| crystal | symmetry | case | expt. | theory | result |
|---|---|---|---|---|---|
| Sn₄Cu₃SrO₁₂ | Im3̄ | (100) face | - | r2SCAN meta-GGA | γ_surf 2.5 J/m² |
| Si₂N₃H | Cmc2₁ | - | - | r2SCAN meta-GGA | atomic volume 10 Å^3/atom |
| ScSbS₃ | P2₁/m | - | - | r2SCAN+rVV10 | bulk modulus B_0 36 GPa |
| ε-FeSi | - | - | shear modulus = 116.5 GPa (ultrasonic interferometry with synchrotron X-rays), Young's modulus = 310 GPa | r2SCAN meta-GGA | modulus of rigidity 134 GPa; E-modulus 328 GPa |
| Co3TeO6 | C2/c | - | - | r2SCAN+U | energy of the lowest non-altermagnetic order relative to the lowest altermagnetic order -2.1 meV per magnetic atom |
| rhombohedral Cr₂Se₃ | R3̄ | - | Cr2Se3 (M (monoclinic, I2/m), C2/m): density = 5.84 g/cm³ (X-ray density); Cr2Se3 (phase not stated): cohesive energy = 3.47 eV per atom (heats of formation) | r2SCAN meta-GGA | ρ_calc 5.53 g/cm³; energy above the lowest-energy combination of other phases -26 meV atom⁻¹; cohesive energy 3.75 eV per atom; density of states at the Fermi energy 0.03 per eV per atom |
| CaNa₂I₄ | Cmmm | (111) face | - | r2SCAN+rVV10 | γ_surf 0.3 J/m² |
| Cr₄AlCuS₈ | F4̄3m | - | - | r2SCAN meta-GGA | formation energy -1.1 eV per atom |
| orthorhombic VYO₃ | - | - | - | r2SCAN+U+rVV10 | modulus of rigidity 95 GPa; E-modulus 247 GPa |
| Ca5(BO3)3Cl | C2221 | - | - | PBE0 | net magnetization 0.0 μ_B/atom |
| PdMn₇N₂ | P4/mmm | - | - | r2SCAN meta-GGA | atomic volume 13 Å^3/atom |
| Pt₆FeMg | P4/mmm | transition: Curie | - | r2SCAN linear response, Monte Carlo | Curie temperature from linear response 297 K |
| GaFe₃Mn | P2₁/m | - | - | r2SCAN meta-GGA | bulk modulus B_0 132 GPa |
| WRu5Si4 | R-3m | (0001) surface | - | r2SCAN meta-GGA | γ_surf 1.5 J/m² |
| CuAsTe | Pnma | - | - | HSE06 hybrid DFT | Heyd–Scuseria–Ernzerhof (HSE06) bulk modulus B 56 GPa; elastic shear modulus μ at the HSE06 level 22 GPa; elastic modulus E at the HSE06 level 58.2 GPa |
| Ti₂MgO₄ | R3m | - | - | r2SCAN+DMFT at 600 K, paramagnetic | largest equal-time local moment along one axis in DMFT 1.34 Bohr magnetons; DMFT long-time local moment along one axis in the paramagnetic state, maximum over sites 0.49 Bohr magnetons; paramagnetic DMFT band gap 0.0 eV |
| CuMg3O4 | I4/mmm | (100) surface | - | r2SCAN meta-GGA | γ_surf 0.9 J/m² |
| Co₅Mg₂GeB₂ | P4/mbm | - | - | r2SCAN meta-GGA | ρ_calc 6.89 g/cm³; energy above the lowest-energy combination of other phases 25 meV atom⁻¹; cohesive energy 4.53 eV per atom; density of states at the Fermi energy 0.26 per eV per atom |
| Co2InGe | Fm-3m | (110) surface | - | r2SCAN meta-GGA | work function φ 4.5 eV |
| Ti4Cr2Ge5 | Ibam | (100) surface | - | r2SCAN meta-GGA | γ_surf 1.7 J/m² |
| YS₂ | P2₁/c | (112) face | - | r2SCAN meta-GGA | valence band maximum below the vacuum level 4.9 eV |
| In₂MgN₂ | R3̄m | - | - | HSE06 hybrid DFT | theoretical VBM–CBM gap 1.1 eV |
| chalcopyrite CdSiSb₂ | - | (101) face | - | r2SCAN+rVV10 | γ_surf 0.7 J/m² |
| ordered Ga₁.₅Al₀.₅O₃ | P1̄ | - | - | HSE06 hybrid DFT | atomic volume 10 Å^3/atom |